First-principles data

1. Sr₂CaZr₃N₆ (space group C2/m): DFT-HSE06 volume 14.0 Å³/atom
2. AgTeF₆ (space group Fm3̄m): vdW-DF-cx volume 20.3 Å³/atom
3. ZrWSeTe₃ (space group P3m1): rVV10 volume 27.7 Å³/atom
4. Y₅C (space group R3̄m): optPBE-vdW volume 27.9 Å³/atom
5. ScInAl₂N₄ (space group P4̄m2), pressurized to 7.5 GPa: DFT-HSE06 volume 12.0 Å³/atom
6. V₂Fe (space group P3̄m1), pressurized to 5 GPa: HISS volume 11.5 Å³/atom
7. BaSr₃Cu₂O₄Se₂ (space group I4mm): DFT-PBEsol volume 17.9 Å³/atom
8. 3R-MoTe2 (space group R3m), -1.5% biaxial strain in the (0001) plane: rev-vdW-DF2 volume 25.3 Å³/atom; vs measured: unstrained MoTe2 (P63/mmc): volume 24.96 Å³/atom (diffraction)
9. KMgBi (space group P4/nmm): DFT-PBEsol volume 33.0 Å³/atom
10. gallium mononitride, -2.4% uniaxial strain parallel to [11̄00]: GFN1-xTB (tight binding) volume 12.8 Å³/atom; vs measured: unstrained GaN (P63mc): volume 11.52 Å³/atom (diffraction)
11. aluminum orthoniobate (space group Cmmm), -1.5% uniaxial strain parallel to [100]: DFT-r2SCAN volume 10.2 Å³/atom
12. RbNaCdSnCl₆ (space group R3): r²SCAN+rVV10 volume 28.1 Å³/atom